Compound	Space group	Case	experiment	Method	Remark	Result
orthorhombic Ba3Sr3Zn2CdGe3	Imm2	-	-	PET-OMAD-S (machine-learned potential)	-	Voigt–Reuss–Hill shear modulus 20.53 GPa; Hill Young's modulus EH 50.59 GPa; Poisson's ratio (Hill) 0.232; polycrystalline longitudinal sound velocity 3.356 km s⁻¹; vt (polycrystal) 1.983 km s⁻¹; θD^el 210.2 K
monoclinic Mg2Fe2Ge2N	C2/m	(010) biaxial strain, ε∥ = +1.5%, ε⊥ = 0	-	PET-MAD-S 1.6 (machine-learned potential)	-	E_strain 4.717 meV/atom; average in-plane normal stress (+ tensile, − compressive) 3.507 GPa
rhombohedral Ru3Rh2Co2	R-3m	-	-	BEEF-vdW	doubtful: it includes the strain energy of another functional's geometry	formation energy 0.1 eV per atom
monoclinic Lu2C2N4O	C2/c	(001)-plane biaxial strain: -1%	-	r2SCAN meta-GGA	-	cell volume per atom 11 Å^3/atom
triclinic Cu2CdGeTe4	P1	-	-	DFT-LDA	-	density of states within about 0.4 eV of the Fermi energy 0.369 states/eV per atom
ZrAu4	I4/m	+2% biaxial strain in the (001) plane, other dimensions held	-	HSEsol+SOC	-	density of states within about 0.2 eV of the Fermi energy 0.233 states/eV per atom; E_strain 14.90 meV/atom; average in-plane normal stress (+ tensile, − compressive) 6.428 GPa
trigonal LaAl2Si2	P-3m1	-	-	MS2	-	formation energy -0.4 eV per atom
rhombohedral Ca4PdO6	R-3c	-	-	mBJ	doubtful	directional harmonic mean hole mass ⟨1/mh*⟩⁻¹ 2.395 m0
La3RhTe2	I4/mmm	-	-	PET-OMat-S (machine-learned potential)	-	lowest optical phonon frequency at Γ (imaginary shown as negative) 43.12 cm⁻¹
tetragonal P3Cl14Br	I4/m	under uniaxial strain of -3% in the [110] direction	-	rSCAN	-	calculated band gap 2.0 eV
tetragonal La2Li3AlSn4	P-4m2	-	-	DFT (PBEsol)	-	density of states within about 0.2 eV of the Fermi energy 0.139 states/eV per atom
K2PbTa2O7	I4/mmm	-	-	DFT-LDA	-	elastic stiffness coefficient c13 58.81 GPa; elastic stiffness coefficient c33 165.2 GPa; elastic stiffness coefficient c44 33.74 GPa; Poisson's ratio (Hill) 0.287; polycrystalline longitudinal sound velocity 5.228 km s⁻¹; vt (polycrystal) 2.856 km s⁻¹
rhombohedral CaBi2TiO6	R3	-	-	M11-L	-	calculated band gap 3.1 eV
tetragonal Fe4Rh	I4/m	-	-	PET-OMat-S (machine-learned potential)	-	elastic stiffness coefficient c44 106.1 GPa; Poisson's ratio (Hill) 0.280; polycrystalline longitudinal sound velocity 5.452 km s⁻¹; vt (polycrystal) 3.013 km s⁻¹; θD^el 431.8 K
orthorhombic Cs2Li2RhO4	Immm	-	-	HSE06 hybrid DFT	-	maximum site-projected spin moment 0.620 Bohr magnetons
tetragonal CuGa2SbS2	I-4m2	-	-	r2SCANh	-	calculated band gap 0.3 eV
SrC2	P-1	started as P-1 (form 2)	SrC2 (I4/mmm): volume 19.09 Å³/atom (diffraction)	DFT (PBEsol)	-	cell volume per atom 19 Å^3/atom
monoclinic Cs2HfF4Br2	C2/m	(001)-plane biaxial strain: +2%	-	HSE06+BSE	-	lowest direct exciton binding energy 1.983 eV; spectral position of the lowest-energy bright exciton 4.632 eV; index of refraction at 589 nm (excitons included) 1.710
rhombohedral ordered Hf0.75Ti0.25S2	R-3m	-	-	r2SCAN+D3(BJ)	-	CBM effective mass 0.62 m0
cubic NbIr3	Pm-3m	-	-	PET-OMat-S (machine-learned potential)	-	formation energy -0.6 eV per atom
rhombohedral CaLa2PbO6	R-3	-	-	HSE06+BSE	doubtful	lowest direct exciton binding energy 0.657 eV; spectral position of the lowest-energy bright exciton 4.210 eV; index of refraction at 589 nm (excitons included) 2.172
orthorhombic IrAsS	Pmn2_1	-	-	r2SCAN meta-GGA	-	cell volume per atom 17 Å^3/atom
orthorhombic V5W3Pd4	Imm2	-	-	TASK	doubtful: the average over energy may be far from the value at the Fermi level itself, and can even change the other way	density of states within about 0.4 eV of the Fermi energy 0.737 states/eV per atom
rhombohedral V4W	R-3m	pressurized to 3 GPa	-	DFT (PBEsol)	-	cell volume per atom 13 Å^3/atom
tetragonal Mn5Ga2Ge	I-4m2	(001)-plane biaxial strain: +2%	-	HSE06 hybrid DFT	not the ground state	cell volume per atom 17 Å^3/atom
monoclinic Fe7Co2Al3	C2/m	-	-	v2-sregTM	-	density of states within about 0.4 eV of the Fermi energy 0.735 states/eV per atom; degree of spin polarisation around EF -27.26 %; maximum site-projected spin moment 2.462 Bohr magnetons
tetragonal PtPd2In	P4/mmm	-	-	r2SCAN meta-GGA	-	cell volume per atom 16 Å^3/atom
tetragonal LuBiK2F8	P4/mmm	-	-	DFT (PBEsol)	-	formation energy -3.1 eV per atom
trigonal Au3CuIn2	P3m1	-	-	DFT (PBEsol)	-	cell length a 3.158 angstrom; unit-cell parameter c 12.58 angstrom; density 13.51 g/cm3; avg. NN distance rNN 2.737 angstrom
monoclinic MgCdZn2O4	Pm	(010) biaxial strain, ε∥ = +2%, ε⊥ = 0	-	DFT (PBEsol)	-	avg. NN distance rNN 2.014 angstrom; minimum distance from Mg to its nearest neighbors 1.954 angstrom; distance from magnesium to the furthest atom in its first coordination sphere 2.034 angstrom
TaWN2	P-3m1	-	-	r2SCAN meta-GGA	-	density 15.62 g/cm3; avg. NN distance rNN 2.206 angstrom; cell length a 2.873 angstrom; unit-cell parameter c 17.53 angstrom; average distance from the W site to its 6 nearest neighbors 2.196 angstrom
triclinic C7H6FN3O4S2	P1	(001)-plane biaxial strain: +1.2%	-	r2SCAN+D3(BJ)	-	E_strain 0.154 meV/atom; average in-plane normal stress (+ tensile, − compressive) 0.309 GPa